{"compound": "ordered Ba0.5Sr0.5AgTeF", "space_group": "P4mm, tetragonal", "method": "mTASK", "effective mass of electrons [m_0]": 0.39}
{"compound": "TaMoN", "space_group": "P4/nmm, tetragonal", "method": "PBEsol+DMFT", "max. long-lived d moment (PM state) [μB]": 0.029, "largest unscreened (instantaneous) d-shell local moment [μB]": 1.710, "ratio of the quasiparticle effective mass to the band mass": 1.052}
{"compound": "SF6", "space_group": "Im-3m, cubic", "system": "at 6 GPa", "method": "RS-DDH", "calculated band-gap energy [eV]": 13.26}
{"compound": "YTi2As3", "space_group": "I4/mmm, tetragonal", "method": "DFT-r2SCAN", "enthalpy of formation [eV per atom]": -1.13}
{"compound": "ordered Mg0.2Hg0.8S", "space_group": "P3m1, trigonal", "system": "P3m1 order with 10% unlike pairs", "method": "r2SCAN-L", "remark": "doubtful: it includes the strain energy of another functional's geometry", "energy relative to the P3m1 ordering with 20% unlike pairs [meV per atom]": -1.015}
{"compound": "Y4N2STe2", "space_group": "C2/m", "method": "DFT-HSE06", "atomic volume [A^3/atom]": 24.0}
{"compound": "Cs2K3AuO2Te", "space_group": "P-4m2", "method": "DFT-r2SCAN", "effective mass of electrons [m_0]": 1.09}
{"compound": "ordered In0.5Ga0.5Bi", "space_group": "I-42d, tetragonal", "method": "optPBE-vdW", "D(E) averaged from about 0.2 eV below to about 0.2 eV above E_F [states/eV per atom]": 0.097}
{"compound": "ScBiO4", "space_group": "Cmmm", "method": "GLLB-SC", "directionally averaged hole effective mass (harmonic mean) [m_0]": 1.929}
{"compound": "In4PAsBiSb", "space_group": "Pm, monoclinic", "method": "PET-MAD-S 1.6+D3(BJ) (machine-learned potential)", "atomic volume [A^3/atom]": 31.0}
{"compound": "PtS2", "space_group": "R-3m, rhombohedral", "system": "at 8 GPa", "observed": "PtS2 (P-3m1) at ambient pressure: volume 18.26 Å³/atom (diffraction)", "method": "rev-vdW-DF2", "atomic volume [A^3/atom]": 19.3}
{"compound": "VMnIrCo", "space_group": "Pmmm, orthorhombic", "method": "DFT-PBEsol", "calculated band-gap energy [eV]": 0.00}
{"compound": "BaAgZn6", "space_group": "P4/mmm, tetragonal", "method": "DFT-HSE06", "calculated band-gap energy [eV]": 0.00}
{"compound": "Ge6S3Se2Te", "space_group": "Cm, monoclinic", "method": "DFT-HSE06", "calculated band-gap energy [eV]": 0.39}
{"compound": "HgGeSe", "space_group": "P3m1, trigonal", "method": "DFT-HSE06", "remark": "doubtful: it includes the strain energy of another functional's geometry", "enthalpy of formation [eV per atom]": -0.06}
{"compound": "CoRhAs2", "space_group": "P2_1/m, monoclinic", "method": "DFT-PBEsol", "D(E) averaged from about 0.2 eV below to about 0.2 eV above E_F [states/eV per atom]": 0.604, "Voigt–Reuss–Hill shear modulus [GPa]": 76.89, "isotropic Young's modulus in the Voigt–Reuss–Hill (VRH) scheme [GPa]": 202.1, "ν_H": 0.314, "isotropic aggregate V_P [km/s]": 5.560, "speed of sound (shear waves, polycrystal) [km/s]": 2.894}
{"compound": "Mo2Co", "space_group": "I4/mcm, tetragonal", "method": "DFT-PBEsol", "calculated band-gap energy [eV]": 0.00}
{"compound": "ordered Hg0.25Zn0.75Se0.75Te0.25", "space_group": "Imm2, orthorhombic", "method": "PET-OMAD-S (machine-learned potential)", "enthalpy of formation [eV per atom]": -0.47}
{"compound": "Gadox (Gd2O2S)", "system": "+2.25% biaxial strain in the (11-20) plane, other dimensions held", "method": "DFT-PBEsol", "magnetization M [Bohr magnetons per atom]": 2.80}
{"compound": "Sc2Zr3Co2", "space_group": "C2/m, monoclinic", "method": "PET-OMat-S (machine-learned potential)", "atomic volume [A^3/atom]": 19.6}
{"compound": "CaCu4P2", "space_group": "Cmmm, orthorhombic", "method": "MS2", "remark": "doubtful: it includes the strain energy of another functional's geometry", "enthalpy of formation [eV per atom]": -0.36}
{"compound": "V2Au3Zn", "space_group": "P4/mmm, tetragonal", "method": "MGGAC", "magnetization M [Bohr magnetons per atom]": 0.00}
{"compound": "HfAl2F8", "space_group": "C2/m, monoclinic", "system": "on the lattice of HfGa2F8", "method": "DFT (LDA)", "directionally averaged hole effective mass (harmonic mean) [m_0]": 1.666}
{"compound": "HfSc2PdCu2Zn3", "space_group": "Amm2, orthorhombic", "system": "+1.5% biaxial strain in the (001) plane", "method": "DFT-PBEsol", "D(E) averaged from about 0.2 eV below to about 0.2 eV above E_F [states/eV per atom]": 0.764, "E_strain [meV per atom]": 3.483, "⟨σ_∥⟩ (tension positive) [GPa]": 2.188}
{"compound": "La2Cu2Au3", "space_group": "C2/m, monoclinic", "method": "MACE-MPA-0 (machine-learned potential)", "atomic volume [A^3/atom]": 21.3}
{"compound": "LaNi", "space_group": "Cmcm, orthorhombic", "system": "+1% biaxial strain in the (001) plane", "method": "DFT-r2SCAN", "atomic volume [A^3/atom]": 22.9}
{"compound": "CH3SiNO", "space_group": "Pnma, orthorhombic", "method": "rVV10", "calculated direct gap E_g,dir [eV]": 5.521}
{"compound": "Y4CGa2", "space_group": "I4/mmm, tetragonal", "method": "SevenNet-l3i5 (machine-learned potential)", "remark": "doubtful: it relaxed to a cell whose proportions differ from the given one's by over 8%; without LO-TO splitting", "highest-frequency Γ mode without LO–TO splitting [1/cm]": 405}
{"compound": "Si5CSn4", "space_group": "R3m, rhombohedral", "system": "-0.5% biaxial strain in the (11-20) plane", "method": "DFT-r2SCAN", "D(E) averaged from about 0.2 eV below to about 0.2 eV above E_F [states/eV per atom]": 0.060, "E_strain [meV per atom]": 0.648, "⟨σ_∥⟩ (tension positive) [GPa]": -0.835}
{"compound": "CoCu6", "space_group": "C2/m, monoclinic", "method": "DFT-HSE06", "D(E) averaged from about 0.2 eV below to about 0.2 eV above E_F [states/eV per atom]": 0.246, "electron spin polarization in an energy window around E_F [%]": -12.18, "largest on-site spin moment [μB]": 2.160}
{"compound": "PbZn3S2Se2", "space_group": "Cmm2, orthorhombic", "method": "PBEsol+D3(BJ)", "remark": "doubtful: it relaxed to a cell whose proportions differ from the given one's by over 8%", "enthalpy of formation [eV per atom]": -0.56}
{"compound": "CrFe5Ga2", "space_group": "I4/mmm", "method": "DFT-r2SCAN", "remark": "doubtful: it relaxed to a cell whose proportions differ from the given one's by over 8%", "softest optical mode frequency at q = 0 (negative if unstable) [1/cm]": 116.4}